Calculated properties

Crystal & Symmetry & Case & expt. & Method & Remark & Result \\
\hline
double perovskite Cs₂AgAsCl₆ & Fm-3m, no. 225 & (111) surface & - & r2SCAN+rVV10 & - & ionization potential 5.16 eV \\
C2 Cl1 Th3 & P6₃/mmc, no. 194 & - & - & r²SCAN & - & magnetic moment 0.00 Bohr magnetons per atom \\
Sr4HfO6 & R-3c & - & - & an optimally tuned hybrid with spin-orbit coupling & - & theoretical E_g 6.20 eV \\
Ir1 La4 Ni3 & Pmm2, no. 25 & - & - & r²SCAN & - & plasma energy ħω_p (r2SCAN) 4.22 eV; line resistivity at 8 nm linewidth and 300 K (square cross-section, r2SCAN) 41.9 μΩ-cm; phonon-limited electrical resistivity at 77 K from the Ziman formula 9.66 μΩ-cm; Drude mean free time of electrons at room temperature from the r2SCAN functional 6.3 fs; temperature coefficient of the phonon-limited resistivity at room temperature in r2SCAN 0.340 % per K; ρ_max/ρ_min over crystal directions in r2SCAN 2.34 \\
Ba1 La2 O5 Pd1 & P4/mbm, no. 127 & - & - & Boltzmann equation in r2SCAN & - & relative coherence contribution to the lattice thermal conductivity at room temperature (BTE, r2SCAN) 17.02 %; max/min LTC anisotropy at room temperature (DFT-r2SCAN + BTE) 1.00; minimum principal component of κ_ph(300 K) from the BTE at the r²SCAN level 2.58 W m-1 K-1; mean relative phonon linewidth at room temperature (r2SCAN) 2.9 %; lattice thermal conductivity (κ_xx + κ_yy + κ_zz)/3 at room temperature (r2SCAN, BTE) 2.58 W m-1 K-1 \\
Ag1 Cd2 Se4 Tl1 & Cm, no. 8 & - & - & HSE & - & phonon mean free path at 50% cumulative lattice thermal conductivity at room temperature (BTE, HSE06) 44.6 nm; four-phonon contribution to the total scattering rate of heat-carrying phonons at room temperature (HSE06) 35.8 % \\
Ca1 In3 La2 & P-3m1, no. 164 & - & - & anisotropic Eliashberg theory in r2SCAN & - & T_c (anisotropic Eliashberg, r2SCAN, any SOC correction included) 1.1 K \\
Hg2Zn2TeS3 & C2 & - & - & r2SCAN+rVV10 & - & phonon thermal conductivity κ_ph in the direction where it is highest, from the Boltzmann equation with r2SCAN at room temperature 0.78 W m-1 K-1 \\
Bi1 Cu3 Se4 & I-42m, no. 121 & - & - & r2SCAN+rVV10 & without scattering by electrons; metallic, and in good metals electrons carry most of the heat; the lattice part leaves out scattering by electrons, so may be too high & charge-carrier thermal conductivity LσT at room temperature calculated with r²SCAN 11.00 W m-1 K-1; κ_ph,a (300 K, r2SCAN BTE) 2.42 W m-1 K-1; b-axis lattice thermal conductivity at room temperature from the Boltzmann transport equation with r2SCAN 2.42 W m-1 K-1; c-axis lattice thermal conductivity at room temperature from the Boltzmann transport equation with r2SCAN 1.69 W m-1 K-1; Tr(κ_L)/3 of the isotopically pure material at room temperature (BTE, r2SCAN functional) 2.19 W m-1 K-1; phonon thermal conductivity κ_ph in the direction where it is highest, from the Boltzmann equation with r2SCAN at room temperature 2.42 W m-1 K-1 \\
La4 Na1 S5 & I4/m, no. 87 & temperature: 300 & - & GGA-PBEsol & - & PBEsol-BTE ratio of four-phonon to total scattering for heat-transporting modes at room temperature 14.7 %; phonon mean free path at 50% cumulative lattice thermal conductivity at room temperature (BTE, PBEsol) 114.9 nm \\
Au2 Ba1 S2 & I4₁/amd, no. 141 & - & volume = 26.10 Å³/atom (293 K, diffraction) & HSEsol & - & volume 26.2 Å^3/atom \\
ScSbSe3 & R3m & - & - & r2SCAN+rVV10 & - & heat of formation -1.09 eV per atom \\